First-principles data

alpha-Ga2O3
functional: GLLB-SC
hole conductivity effective mass (directional harmonic mean): 1.531 mₑ

AgO (space group P42/mmc), +0.75% biaxial strain in the (001) plane
functional: DFT (LDA)
remark: without LO-TO splitting
highest optical phonon frequency at Γ: 509 1/cm

TiPt2NiSi4 (space group Pm), +2.25% uniaxial strain along [010]
functional: DFT-PBE
calculated VBM–CBM gap: 0.00 eV

Ni4Pb2O9F2 (space group C2/m)
functional: PBE+U
magnetic moment: 0.13 Bohr magnetons per atom

GeBi2Te4, two-dimensional crystal, +1% uniaxial strain along the shortest lattice vector
functional: DFT-PBE
remark: doubtful: the gap is so narrow that the bands may be inverted
average electron effective mass: 0.09 mₑ

ordered W0.5Mo0.5S2 (space group #187), uniaxial strain ∥ [1-100]: -2%
functional: GW (G0W0@PBE)
calculated VBM–CBM gap: 1.31 eV
measured: unstrained W0.5Mo0.5S2 (alloy, P63/mmc): band gap 1.4 eV (photoluminescence at ambient conditions)

La2FeAlO6 (space group #123), at 3 GPa
functional: DFT-PBEsol
length of lattice vector a: 3.762 Å
lattice parameter c: 7.583 Å
volumetric mass density: 7.067 g/cm3
average nearest-neighbor distance: 2.034 Å
average of the 6 shortest interatomic distances from the Fe site: 1.894 Å

Tl3VSe4 (space group #217), (001) in-plane biaxial strain of -4.5%
functional: r2SCAN0
calculated VBM–CBM gap: 2.74 eV